Simulation summary

Q: What does DFT-PBEsol give for Al₂Hf₄CB [P3̄m1]?
A: The c33 is 241.4 GPa, the c44 is 89.83 GPa, the ν_VRH is 0.215, the aggregate compressional wave velocity VP is 5.022 km s⁻¹, the S-wave velocity of the polycrystalline material is 3.027 km s⁻¹ and the Debye temperature from elastic constants is 388.5 K.

Q: What does DFT-r2SCAN give for orthorhombic NiSi [Pnma]?
A: The density of states within about 0.2 eV of the Fermi energy is 0.264 states/eV per atom.

Q: What does DFT-r2SCAN give for BiTlF6 [R-3] (+2.4% biaxial strain in the (10-10) plane)?
A: The E_strained − E_unstrained is 2.212 meV atom⁻¹ and the average in-plane stress (tensile positive) is 0.894 GPa.

Task: estimate the DFT-r2SCAN result for TaTiSi [P4/nmm].
Answer: mean atomic volume 17 Å³/atom

Q: What does DFT-r2SCAN give for Au₂Sr₂GeSi [P4mm]?
A: The ρλ along the c-axis is 76.49 10⁻¹⁶ Ω m².

Q: What does DFT-r2SCAN give for AlSnSe [P4/nmm] (remark: doubtful: it relaxed to a cell whose proportions differ from the given one's by over 8%)?
A: The density of states within about 0.2 eV of the Fermi energy is 0.339 states/eV per atom, the c11 is 50.39 GPa, the c12 is 42.88 GPa, the c13 is 21.08 GPa, the c33 is 45.80 GPa and the c44 is -12.85 GPa.

Task: estimate the DFT-r2SCAN result for PtRh₃B₄ [C222].
Answer: crystal density 8.651 g/cm³, mean NN distance 1.938 Å, lattice parameter a 5.382 Å, lattice constant b 7.254 Å, lattice parameter c 5.379 Å and average distance between Pt and its 4 nearest neighbours 2.140 Å

Measurements on CuCa2O3 (Immm) find a = 3.259, b = 3.779, c = 12.239 Å (diffraction, on the paper's own axes). Measurements on unstrained CuCa2O3 (Immm) find a density of 4.21 g/cm³ (single crystal, X-ray density).
Task: estimate the DFT-r2SCAN result for CuCa₂O₃ [Immm] (biaxial ε∥ = -2%, (100) plane).
Answer: lattice parameter a 3.281 Å, lattice constant b 3.709 Å, lattice parameter c 11.86 Å, crystal density 4.412 g/cm³, mean NN distance 2.006 Å and shortest Ca–X distance (X in the first shell) 2.248 Å

Q: What does HSE06+BSE give for BaMoO4 [I41/amd]?
A: The exciton binding energy (lowest direct state) is 2.078 eV, the lowest bright exciton energy is 3.616 eV and the BSE refractive index at 589 nm is 1.857.

As measured, GaAs0.5Sb0.5 (alloy, F-43m) has a band gap of 0.81 eV.
Task: estimate the rSCAN result for chalcopyrite-ordered Ga₂AsSb.
Answer: theoretical Eg 0.6 eV

Q: What does DFT-PBEsol give for AlKRbF₅ [Pmmm] (shear strain of +1.5% between the [010] and [100] directions)?
A: The static dielectric constant ε0 is 6.

Task: estimate the vdW-DF3-opt2 result for HfZrNbTe6 [P3m1] (+0.8% biaxial strain in the (0001) plane).
Answer: density of states within about 0.2 eV of the Fermi energy 0.490 states/eV per atom

Task: estimate the DFT-PBEsol result for AgSrPO₄ [I4̄].
Answer: theoretical Eg 2.2 eV

Q: What does DFT-r2SCAN give for Y2ZrP3 [I4/mmm] (+0.5% biaxial strain in the (001) plane)?
A: The density of states within about 0.2 eV of the Fermi energy is 0.255 states/eV per atom, the E_strained − E_unstrained is 0.901 meV atom⁻¹ and the average in-plane stress (tensile positive) is 1.343 GPa.

Task: estimate the HISS result for Al₂CuTi [P4/mmm] (remark: without LO-TO splitting).
Answer: highest optical phonon frequency at Γ 387 cm-1

Task: estimate the DFT-r2SCAN result for GaTiHfC [P3̄m1].
Answer: electrical resistivity at 300 K 18 micro-ohm cm